Simulation summary

With r2SCAN+rVV10, we obtain for RbAu3Se2 (P-3m1, #164) a cell volume per atom of 27.9 Å³/atom. In experiments on RbAu3Se2 (P-3m1), the volume is 28.17 Å³/atom (diffraction).